Computed values

SrFeAlSe4 (space group P4/nbm), at 2 GPa by rSCAN -> largest on-site spin moment 3.728 μ_B
ordered Si0.5Ge0.375Sn0.125 (space group Amm2), under 1 GPa by DFT-HSE06 -> volume per atom 22 Å^3/atom
lutetium scandate (space group R3m), same cell size and shape as GaScO3 by LAK -> average electron effective mass 0.79 m_0
triclinic copper(II) tungstate, uniaxial strain ∥ [001]: +2% by DFT-r2SCAN -> density of states within about 0.4 eV of the Fermi energy 0.340 states/eV per atom, strain-induced change in total energy 0.972 meV/atom, uniaxial normal stress (compression negative) 1.681 GPa
TiSn2S2Te2Se2 (space group C2/m), -3% biaxial strain in the (100) plane by r²SCAN+D3(BJ) (remark: doubtful) -> strain-induced change in total energy 8.585 meV/atom
Cu2GaTe4Zn (space group I-4), uniaxial strain ∥ [100]: +1% by TM -> calculated E_gap 0.0 eV
LuNa2ScTe4 (space group P2/m) by DFT-HSE06 -> calculated lowest direct band-gap energy E_dir 1.651 eV
beta-tungsten(VI) oxide (space group Pbcn), under 4 GPa by r²SCANh -> calculated E_gap 2.8 eV; vs observed: WO3 (monoclinic, P21/c) at ambient pressure: band gap = 2.8 eV
Al5Ir3Pt2 (space group P4/mmm), (001) biaxial strain, ε = +2% by DFT-r2SCAN -> out-of-plane strain ε_⊥ for the (001) orientation -3.435 %
manganese(II) selenide (space group P6_3/mmc) by DFT-HSE06 (remark: not the ground state) -> calculated E_gap 0.0 eV; vs observed: MnSe (NaCl type, Fm-3m): band gap = 2.5 eV
Ca2S6SnZr (space group P2_1/c), (001) biaxial strain, ε = -0.8% by DFT-r2SCAN -> maximum distance from Zr to its first-shell neighbors 2.564 Å, out-of-plane strain ε_⊥ for the (001) orientation 0.598 %
CaAg2S2 (space group P-3m1) by TASK -> average electron effective mass 0.26 m_0
Nb6IrCo (space group I4/mmm) by PET-OMat-S (machine-learned potential) -> Hill-averaged shear modulus G_H 51.16 GPa, isotropic Young's modulus in the Voigt–Reuss–Hill (VRH) scheme 140.7 GPa, C11 271.4 GPa, C12 161.3 GPa, C13 145.2 GPa, C33 249.3 GPa
Ag3F7V (space group Cm), same cell size and shape as Ag3MnF7 by DFT-HSE06 -> largest on-site spin moment 0.968 μ_B
C2I4O2Pt2 (space group C2/c), (010) biaxial strain, ε = +0.8% by HSE06+D3(BJ) -> calculated lowest direct band-gap energy E_dir 2.633 eV
AsHf4SSi2 (space group P-6m2) by MACE-MPA-0 (machine-learned potential) -> C44 101.7 GPa, VRH Poisson's ratio 0.262, polycrystalline P-wave velocity 4.560 km s⁻¹, v_t (polycrystal) 2.589 km s⁻¹, Θ_D (elastic) 321.2 K
Al4Co2Cu (space group R-3m) by SevenNet-0 (machine-learned potential) -> Hill-averaged shear modulus G_H 39.35 GPa, isotropic Young's modulus in the Voigt–Reuss–Hill (VRH) scheme 107.5 GPa, C11 203.8 GPa, C12 118.8 GPa, C13 99.72 GPa, C33 167.6 GPa
Bi3CsRb (space group Fmmm) by DFT-r2SCAN -> density of states within about 0.2 eV of the Fermi energy 0.164 states/eV per atom
Al4As3GaN2 (space group I-4m2) by DFT-r2SCAN -> density ρ 4.243 g/cm^3, nearest-neighbor distance averaged over all atoms 2.164 Å, a-axis lattice constant 3.666 Å, lattice parameter c 25.07 Å, mean Ga-site bond distance (CN = 4) 2.368 Å
ordered Ca3Sn0.5Si0.5O (space group P4/mmm), (110) biaxial strain, ε = +1.2% by DFT-PBEsol -> volume per atom 21 Å^3/atom
C2Sc3Y3 (space group C2/m), C2/m ordered phase, 50% dissimilar pairs by SevenNet-l3i5 (machine-learned potential) -> relative energy E_rel (reference: C2 ordering) 10.71 meV/atom
ordered In0.25Al0.75S (space group P6_3mc) by PET-MAD-S 1.6+D3(BJ) (machine-learned potential) -> volume per atom 23 Å^3/atom
Al5Ru3Ti (space group Imm2), under 7.5 GPa by DFT-PBEsol -> volume per atom 16 Å^3/atom
Fe3CoPdNi (space group P3m1) by PET-OMat-S (machine-learned potential) -> enthalpy of formation 0.0 eV/atom
Ag2AlCuS4 (space group I-4) by PET-MAD-S 1.6 (machine-learned potential) -> Hill-averaged shear modulus G_H 9.59 GPa, isotropic Young's modulus in the Voigt–Reuss–Hill (VRH) scheme 27.46 GPa, C11 75.15 GPa, C12 67.76 GPa, C13 61.79 GPa, C33 74.39 GPa
magnesium plumbide (space group Fm-3m) by DFT (LDA) -> volume per atom 26 Å^3/atom; vs observed: volume = 26.38 Å³/atom (293 K, diffraction)
CoPd2Pt4 (space group R3m) by MACE-MPA-0 (machine-learned potential) -> softest optical mode frequency at q = 0 (negative if unstable) 33.40 1/cm
Al5CuNi4 (space group P3m1), under 2 GPa by DFT-r2SCAN -> density of states within about 0.2 eV of the Fermi energy 0.488 states/eV per atom
MgMnSe2 (space group P4/mmm), under 10 GPa by DFT-PBEsol (remark: not the ground state) -> volume per atom 17 Å^3/atom
PuPd (space group Pnma) by BEEF-vdW -> density of states within about 0.2 eV of the Fermi energy 3.619 states/eV per atom, DOS spin polarization near E_F 90.01 %, largest on-site spin moment 5.422 μ_B
C8H32B6CrO2 (space group P21/c) by rVV10 (remark: not the ground state; doubtful: the run may have ended in a false, metastable or unconverged electronic or spin state) -> calculated E_gap 1.1 eV
As2O9S2 (space group P2_1/c) by HSE06+D3(BJ) -> calculated E_gap 6.0 eV